DFT results

PBE+D3 gives antimony telluride (Sb2Te3) (space group #166) a V/N of 33.0 A^3/atom. Experiment gives Sb2Te3 (R-3m) a volume of 31.97 Å³/atom (302 K, diffraction).

PBE+D3(BJ) gives InLiPCl (space group #160) (at 2 gigapascals) a lowest zone-center optical phonon frequency (negative if imaginary) of 34.52 1/cm.

PBEsol+D3(BJ) predicts that NaAu3Se2 (space group P-3m1) has a calculated bandgap of 0.31 eV.

DFT-PBE predicts that LuBiO3 (space group #156) (remark: doubtful) has a modulus of rigidity (Hill average) of 28.88 GPa, a VRH-averaged elastic modulus E of 80.78 GPa, an isotropic Poisson ratio (VRH) of 0.398, a longitudinal sound velocity v_l (polycrystalline) of 4.125 km s⁻¹, a polycrystalline shear wave velocity of 1.695 km s⁻¹ and a Debye temperature from elastic constants of 235.5 K.

DFT (r2SCAN) gives Al2GaAs3 (space group #156) ((0001) biaxial strain, ε = -1.2%) (remark: without LO-TO splitting) an ω_max(Γ) of 383 1/cm.

r2SCAN+rVV10 predicts that a two-dimensional (2D) nanosheet of FeCr2InO4Cl4 (remark: not the ground state) has a total magnetic moment per atom of 0.92 μB per atom.

DFT-PBE gives ordered CdScIn0.5Ga0.5O4 (space group #12) ((010) biaxial strain, ε = -3%) (remark: doubtful) a hole effective mass m_h* harmonically averaged over directions of 1.410 mₑ.

PET-OMAD-S+D3(BJ) (machine-learned potential) gives ordered CdSe0.5Te0.5 (space group #160) a V/N of 30.0 A^3/atom.